DFT results

SnVN2 in R-3m, on the lattice of PbVN2 | GGA-PBEsol | Fermi velocity averaged over the Fermi surface: 4.965 10⁵ m/s
hexagonal GaInY<sub>2</sub>O<sub>6</sub> in #187, under uniaxial strain of +1% in the [1-100] direction | HSE06@PBE | calculated minimum direct band gap: 4.207 eV
cuprite Cu<sub>2</sub>O, at a pressure of 2 GPa | GW (G0W0@PBE) | calculated minimum direct band gap: 1.264 eV [measured: Cu2O (cuprite, Pn-3m) at ambient pressure: band gap 2.17 eV (single crystal, 1.2 K, optical absorption)]
tetragonal Al<sub>8</sub>Ni<sub>4</sub>Co<sub>3</sub>Rh in #123, shear strain of +0.75% between the [110] and [001] directions | PET-OMat-S (machine-learned potential) | E<sub>strain</sub>: 0.271 meV/atom | tangential stress: 0.935 GPa